At the PBE0 level, α-Sn (Fd-3m) shows an isotropic shear modulus of 29.2 GPa, an isotropic Young's modulus of 72.0 GPa, an isotropic Poisson's ratio of 0.233, an elastic constant C11 of 72.3 GPa, an elastic constant C12 of 31.3 GPa and an elastic constant C13 of 31.3 GPa. Measurements on it find a C11 of 69 GPa (gray tin, 300 K) and a C12 of 29 GPa (diamond). Measurements on Sn (I41/amd) find a shear modulus of 18 GPa and a Poisson's ratio of 0.34 (polycrystal, rolled). Measurements on Sn (β, I41/amd) find a Young's modulus of 50 GPa (298 K).